Simulation summary

Within PBE, Mn substituting for W (site 4 of 4) in W4Ni3 (Fmm2) (12.5% Mn) is found to have a lattice parameter a of 3.449 angstrom, a cell length b of 4.026 angstrom, a length of lattice vector c of 27.52 angstrom, a ⟨dNN⟩ (dopant site, 12-fold coordination) of 2.716 angstrom and a relative change in mean atomic volume of -2.338 %.
Mn substituting for Si in Ge2Si (Cm) (1 in 10) was studied in LDA (remark: doubtful: it includes the strain energy of another functional's geometry), where its ΔE_sub equals 2.18 eV.
Ce4IrRuFe2Si4 (I-42m) was studied in r2SCAN (remark: doubtful), where its DOS within ~0.4 eV of EF equals 1.064 states/eV per atom, its near-EF spin polarization equals 53.20 % and its maximum site-projected spin moment equals 0.763 Bohr magnetons.
Within PBE, VTaC (P3m1, no. 156) is found to have a DOS within ~0.2 eV of EF of 0.385 states/eV per atom, a ⟨vF⟩ of 2.576 10⁵ m/s, a Hill shear modulus of 122.6 GPa, an isotropic Young's modulus in the Voigt–Reuss–Hill (VRH) scheme of 313.1 GPa, an elastic constant C11 of 444.5 GPa and an elastic constant C12 of 140.6 GPa.
Within PBEsol, the (010) surface of IrNiGe2 (P21/m) (3.6 Å film) is found to have a nearest-neighbor distance averaged over all atoms of 2.352 angstrom, an extent of the slab's atomic coordinates along the surface normal of 3.023 angstrom and a shortest interatomic distance of 2.309 angstrom.
A sheet of WNbN2I2 (Cm, no. 8) (2 layers) was studied in PBE+D3(BJ) (remark: doubtful), where its WF equals 3.32 eV.
Within PBE, the (001) surface of manganosite (MnO) (6.7 Å film) (remark: not the ground state) is found to have a DOS within ~0.2 eV of EF of 0.322 states/eV per atom, a near-EF spin polarization of 14.88 % and a maximum site-projected spin moment of 4.404 Bohr magnetons.
Within LDA, a sheet of MoTiTe4 (C2/m, no. 12) (2 layers) is found to have a DOS within ~0.2 eV of EF of 0.725 states/eV per atom.
ZnCuS2(11-20) surface (P3m1, no. 156) (9.4 Å film) was studied in PET-MAD-S 1.6 (machine-learned potential), where its surface energy σ equals 0.53 J/m².
Within PBE, Mg_{Be}[0] in Mg2BeS2Se (P3m1, no. 156) (24-atom cell, from the pure elements) is found to have an energy of formation of -1.42 eV.
Within r2SCAN, the (110) surface of Na3Cl2Br (I4/mmm) (11.4 Å film) is found to have an electron affinity (EA) of 1.29 eV.
The (100) surface of PdNi3 (Pmmn) (8.3 Å film) was studied in PBEsol, where its surface energy σ equals 1.98 J/m².
Within HSE06@PBE, ordered Mg0.5Zn0.5O(010) surface (C2/m, no. 12) (4.6 Å film) (remark: doubtful: the step to a band edge, which was taken from another method's bands, may not hold here) is found to have a calculated minimum direct energy gap of 1.831 eV. Experiment gives Mg0.5Zn0.5O (alloy, P63mc) a band gap of 4.5 eV (film).
Within r2SCAN+rVV10, the (100) surface of Mg4ZnO5 (C2/m) (12.9 Å film) is found to have an IP of 4.42 eV.
A sheet of C (Fmmm, no. 69) (1 layer) was studied in LDA (VWN), where its calculated energy band gap equals 0.00 eV. When C (graphene) is measured, the band gap is 0.0 eV (monolayer, large-area graphene, zero-gap).
Y2O3 (R-3c, no. 167) was studied in PBE, where its atomic volume equals 14.7 A^3/atom. In the lab, Y2O3 (Ia-3) shows a volume of 14.87 Å³/atom (diffraction).
NbTi4N5(100) surface (I4/m, no. 87) (6.8 Å film) was studied in PBE, where its calculated energy band gap equals 0.00 eV.
Within WC, ScAlN2 (C2/m) (remark: doubtful: it includes the strain energy of another functional's geometry) is found to have an E_form of -1.62 eV atom⁻¹.
Within PBE, a vanadium-on-Mo substitution (site 1 of 2) in Mo2Nb2TiN5 (P3m1, no. 156) (25% V) is found to have a lattice parameter a of 2.904 angstrom, a length of lattice vector c of 14.05 angstrom, a ⟨dNN⟩ (dopant site, 6-fold coordination) of 2.123 angstrom and a relative change in mean atomic volume of -1.410 %.
rock-salt ZrN(001) surface (Fm-3m, no. 225) (6.9 Å film) was studied in PBE, where its WF equals 2.23 eV. When ZrN (Fm-3m) is measured, the work function is 3.9 eV.
Within HSE06, Na3As-type Na3Sb(10-11) surface (8.3 Å film) is found to have an electron affinity (EA) of 2.27 eV. Experiment gives Na3Sb (hexagonal, P63/mmc) an electron affinity of 2.5 eV (n-type).
Within PBEsol, Cd8SeS3Te4 (P3m1, no. 156) is found to have an elastic constant C33 of 85.89 GPa, an elastic constant C44 of 9.86 GPa, a frequency of the highest optical mode at Γ in the computed cell of 278.0 cm⁻¹, a Poisson's ratio (Voigt–Reuss–Hill average) of 0.393, a vL (polycrystal) of 3.495 km s⁻¹ and a polycrystalline transverse sound velocity of 1.466 km s⁻¹.
Within PBE, SnSiGeO6 (P1, no. 1) is found to have an average electron effective mass of 0.50 m0.
Within PBE, orthorhombic ZnGeN2(100) surface (8.2 Å film) is found to have an IP of 5.55 eV.